Calculated properties

| Formula | Space group | Case | Theory | Computed band-gap energy [eV] | lab value |
|---|---|---|---|---|---|
| cubic LaAlO3 | - | - | GGA-PBE | 3.48 | LaAlO3 (perovskite): band gap = 5.6 eV (d-state bandgap) |
| CuPt-ordered GaP0.5As0.5 | - | (11-20) slab, 3.9 Å thin film | GLLB-SC | 2.87 | bulk GaP0.5As0.5 (alloy, F-43m): band gap = 2.0 eV (300 K) |
| AlGa3N4 | Cm | (010) surface, 7.9 Å film | HSEsol | 3.21 | Al0.25Ga0.75N (alloy): optical gap = 4.2 eV (film, nanostructure, 10 K, approximate absorption edge, waveguide layer in GaN quantum dot heterostructure, photoluminescence excitation) |
| Si3C5 | - | freestanding sheet | GGA-PBEsol | 1.40 | - |
| SnPb2Si3Ge6 | P31m | - | GGA-PBEsol | 0.00 | - |
| HgZn4Se3Te2 | R3m | - | HSE03 | 0.27 | - |
| ordered W0.5Mo0.5O3 | Pm | - | rVV10 | 1.47 | - |
| Sn3ZnO4 | Pmm2 | - | HSE06@PBE | 1.02 | - |
| In2SbCl | P-6m2 | - | HSE | 0.44 | - |
| BaSnHf2O6 | P4/mmm | - | GGA-PBEsol | 3.07 | - |
| GaAlN2 | P4/mmm | (110) surface, 4.1 Å film | HSE06@PBE | 2.12 | - |
| ordered Ge0.375Si0.625 | Amm2 | - | HSE | 0.97 | - |
| BiSb5Te9 | Cm | freestanding sheet, 2 layers thick | DFT-LDA | 0.47 | - |
| ThOs2Si2 | I4/mmm | (100) slab, 4.2 Å thin film | r²SCAN | 0.00 | - |
| 1T-HfSe2 | - | freestanding sheet, 3 layers thick | HSE06@PBE | 1.14 | bulk HfSe2 (P-3m1): band gap = 1.1 eV |
| PtPdSe4 | P21/c | (001) slab, 11.8 Å thin film | HSE06@PBE | 0.74 | - |
| ordered Sc0.75In0.25N | R-3m | (11-20) slab, 6.4 Å thin film | GGA-PBEsol | 0.96 | - |
| NbSTe | R3m | - | GGA-PBE | 0.00 | - |
| Li2TaNbO6 | C2 | - | DFT-LDA | 3.68 | - |
| MoSeTe | P-3m1 | freestanding sheet, 1L | HSE06@PBE | 1.84 | - |
| Fe3Ni2 | I4/mmm | (110) surface, 5.3 Å film | GGA-PBEsol | 0.00 | - |
| BiSeI | Pnma | (010) slab, 4.2 Å thin film | GGA-PBE | 2.03 | bulk BiSeI (Pnma): optical gap = 1.28 eV (optical absorption) |
| KAuO2 | P21/c | - | GGA-PBE | 0.76 | - |
| chalcopyrite LiGaTe2 | I-42d | - | HSE06@PBE | 2.39 | band gap = 2.41 eV (chalcopyrite, single crystal, 298 K) |
| Sr2ZrNbO6 | Fm-3m | - | LAK | 0.00 | - |
| rhombohedral GeSe | - | freestanding sheet, 2 layers thick | DFT-LDA | 0.83 | GeSe (Pnma): band gap = 1.26 eV (nanostructure, 4 layers, diffuse reflectance) |
| WS3 | P4/ncc | freestanding sheet, 1L | PBE+D3(BJ) | 1.13 | - |
| Pb2Ge2TeSe3 | Cm | - | GW (G0W0 from PBE) | 0.44 | - |
| PtCu | - | film, in (11-20) orientation,, ≈10-Å-thick layer, film plane {110} in the underlying cubic frame | GGA-PBEsol | 0.00 | - |
| GeSi5 | Imm2 | (010) slab, 11.6 Å layer with hydrogen surface passivation | GGA-PBE | 0.94 | - |
| La2Cu2In | P4/mbm | (101) surface, 7.1 Å film | GGA-PBE | 0.00 | - |
| Cs3KAg2SbBi | Pm | - | HSE | 1.44 | - |